First-principles data

Formula; Space group; Case; Functional; Remark; Result; measured
ordered In₀.₇₅Ga₀.₂₅P₀.₅As₀.₅; #8; (010)-oriented surface, thickness t = 6.2 Å; HSE06@PBE; -; EA 4.44 eV; -
marcasite-type OsP2; Pnnm; (010) surface, 14.7 Å film; GGA-PBEsol; -; theoretical band gap 0.47 eV; bulk OsP2 (Pnnm): band gap 1.13 eV (powder, 298 K, diffuse reflectance)
strontium titanium niobium oxide (Sr₂TiNbO₆); #87; potassium at the strontium position (KSr), 1 in every 6 substituted; GGA-PBEsol; -; density of states N(E) averaged over approximately E_F ± 0.4 eV 0.181 states/eV per atom; -
GeSe₂; #43; (010)-oriented surface, thickness t = 9.7 Å; PBE+D3; doubtful: it includes the strain energy of another functional's geometry; surface formation energy 0.37 J m-2; -
Ge2N2O; Cmc21; (010) surface, 11.6 Å film; GGA-PBEsol; -; surface formation energy 1.61 J m-2; -
bcc Ta; -; (110)-oriented surface, thickness t = 9.3 Å; GGA-PBE; -; density of states N(E) averaged over approximately E_F ± 0.2 eV 1.276 states/eV per atom; -
intermetallic ThAl₃; #194; neutral carbon interstitial (Cᵢ), supercell of 24 atoms, under thorium-rich conditions; GGA-PBEsol; -; energy of formation 0.89 eV; -
ZrSSe; #156; ultrathin sheet, 5-layer-thick film; DFT-LDA; doubtful; EA 5.72 eV; -
low quartz (SiO₂); -; -; HSE06@PBE; -; theoretical smallest direct gap 7.834 eV; SiO2 (P42/mnm): optical gap 8.75 eV (single crystal, 290 K, optical absorption threshold)
ordered Sr₀.₅Ca₀.₅TiO₃; #63; iron at the titanium position (FeTi), doped with 25% iron; PBE+U; -; "net spin magnetization integrated over the cell 4 μB; maximum local spin moment 3.590 μB"; -
magnesium cadmium zinc telluride (MgCdZnTe₃); #156; (112̄0)-oriented surface, thickness t = 6.8 Å; WC; -; valence band maximum below the vacuum level 5.47 eV; -
ordered In₀.₅Ga₀.₅As₀.₇₅Sb₀.₂₅; #8; -; HSEsol; doubtful: the step to a band edge, which was taken from another method's bands, may not hold here; theoretical band gap 0.00 eV; -
CdI2-type MgBr2; P-3m1; sheet, 1 layer; PBEsol+D3(BJ); -; theoretical band gap 5.24 eV; bulk MgBr2 (P-3m1): band gap 8.2 eV
GeSi₂O₆; #5; -; GGA-PBE; -; theoretical band gap 4.80 eV; -
ordered GeS₀.₂₅Se₁.₇₅; #5; neutral sulfur antisite on the selenium site (SSe) (site 3 of 4), 36-atom host supercell, chemical potentials taken from the elemental phases; PET-MAD-S 1.6 (machine-learned potential); -; energy of formation -0.16 eV; -
Y₆Sc₄InGaN₁₂; #12; -; r²SCAN; doubtful: the cell and its end members may not have kept one structure; enthalpy of mixing ΔH_mix from the P2/m end members Y₃Sc₂InN₆ and Y₃Sc₂GaN₆ 0.777 meV atom⁻¹; -
sodium copper arsenide (NaCuAs); #194; neutral vacancy on the copper sublattice (VCu), 24-atom host supercell; DFT-LDA; doubtful; density of states N(E) averaged over approximately E_F ± 0.4 eV 0.583 states/eV per atom; -
intermetallic MgAl₂; #164; neutral vacancy on the aluminum sublattice (VAl), supercell of 27 atoms, under aluminum-rich conditions; r²SCAN; doubtful: it includes the strain energy of another functional's geometry; energy of formation 0.84 eV; -
ordered Sn₀.₅Si₀.₅O₂; #18; (010)-oriented surface, thickness t = 4.9 Å; WC; doubtful: it includes the strain energy of another functional's geometry; surface formation energy 1.16 J m-2; -
Hg₃S₂Se; #8; (010)-oriented surface, thickness t = 6.3 Å; GGA-PBEsol; -; EA 4.63 eV; -
zirconium sulfide (ZrS₂); #14; -; HSE06@PBE; -; theoretical band gap 1.55 eV; ZrS2 (P-3m1): band gap 1.7 eV
tantalum tungsten zirconium sulfide (TaW₂ZrS₈); #25; -; DFT-LDA; doubtful: it includes the strain energy of another functional's geometry; formation energy per atom -1.12 eV per atom; -
Li3NbTe2S2; Cmm2; -; GGA-PBE; -; volume per atom 32.0 Å^3/atom; -
RbNaS3; Cmc21; -; GGA-PBEsol; doubtful; volume per atom 26.9 Å^3/atom; -